First-principles data

formula; space group; case; method; remark; result; observed
TaZrC2; #187; at 6 GPa; PET-MAD-S 1.6 (machine-learned potential); -; V/N 13.8 Å3/atom; -
Cd2MnZnS4; Cm; -; PBE; -; V/N 23.5 Å3/atom; -
ScTi6Mo; #187; -; PET-OMAD-S (machine-learned potential); -; compression modulus 121 GPa; -
spinel ZnIn2O4; #227; -; LDA; -; V/N 12.5 Å3/atom; -
ordered In0.75Ga0.25N; #6; +1% biaxial strain in the (010) plane; PBEsol; -; "longest N–X distance (X = first-shell neighbor) 2.196 angstrom; ε⊥ (normal to the (010) plane) -0.814 %"; -
ordered MoS0.25Se1.75; #8; -1.6% uniaxial strain along [010]; PET-OMat-S+D3(BJ) (machine-learned potential); -; V/N 19.3 Å3/atom; -
Te11Se; #5; -2% biaxial strain in the (001) plane; PBEsol; -; calculated Eg 0.00 eV; -
zinc-blende AgCl; -; -; PBEsol; -; "VRH Poisson's ratio 0.471; longitudinal wave velocity of the polycrystalline aggregate 3.018 km s⁻¹; S-wave velocity of the polycrystalline material 0.707 km s⁻¹; Debye temperature from elastic constants 81.62 K"; "AgCl (Fm-3m): Debye temperature 180 K (calorimetric, fit at T near theta/2); AgCl (cerargyrite, Fm-3m): Poisson's ratio 0.41; AgCl (rock salt, Fm-3m): longitudinal speed of sound 3.114 km/s (295 K, Hill average of single-crystal elastic constants, ultrasonic pulse), transverse speed of sound 1.194 km/s (293 K, Hill average of single-crystal constants, ultrasonic pulse)"
HfSTe; -; 2D sheet, +1.5% biaxial strain in its plane; PBEsol; doubtful; electron affinity χ 5.34 eV; -
InAlO3; #155; -; SevenNet-l3i5 (machine-learned potential); -; "c44 77.76 GPa; VRH Poisson's ratio 0.307; longitudinal wave velocity of the polycrystalline aggregate 7.212 km s⁻¹; S-wave velocity of the polycrystalline material 3.804 km s⁻¹; Debye temperature from elastic constants 571.1 K"; -
ordered Sc0.25In0.75N; #6; -; mBJ; -; directional harmonic mean hole mass ⟨1/mh*⟩⁻¹ 0.559 m₀; -
MnGa4; #229; -1.2% biaxial strain in the (001) plane; PBEsol; -; magnetic moment per atom 0.00 μB/atom; -
ordered Sc0.5In0.5N; #123; -; RPBE; -; electron effective mass m* 0.09 m₀; -
CoP; Pnma; -; SevenNet-0 (machine-learned potential); -; V/N 11.5 Å3/atom; volume 11.66 Å³/atom (diffraction)
ordered PbGe2.5Si2.5; #156; -1.6% biaxial strain in the (0001) plane; PBE; -; calculated Eg 0.00 eV; -
HfZr2SiO8; Pmm2; -; PBE; -; electron effective mass m* 0.41 m₀; -
Ga3AlN3Sb; #156; on the lattice of Ga3AlN3As; LDA; -; electronic DOS in a window of about ±0.2 eV centered on the Fermi energy 0.373 states/eV per atom; -
WNbTe4; -; 2D sheet; PBEsol; -; electronic DOS in a window of about ±0.2 eV centered on the Fermi energy 0.661 states/eV per atom; -
InGaS3; #161; +1.5% shear strain between [11-20] and [1-100]; PBE; -; "E_strain 0.333 meV per atom; σ_shear 0.324 GPa"; -
BaSrTi2O6; #123; P4/mmm order with 33% unlike pairs; revPBE; doubtful: it includes the strain energy of another functional's geometry; total-energy difference E − E(ordered Fm-3m) -6.583 meV per atom; -
ZrTa3Si4; #6; -; PET-MAD-S 1.6 (machine-learned potential); -; V/N 15.6 Å3/atom; -
In2SbBi; #11; +1.6% biaxial strain in the (001) plane; PBE; doubtful; E_strain 2.070 meV per atom; -
InAl2P3; #156; -; PBE; -; electron effective mass m* 0.36 m₀; -
LuCo6Sn6; #191; -; PBE; -; magnetic moment per atom 0.00 μB/atom; -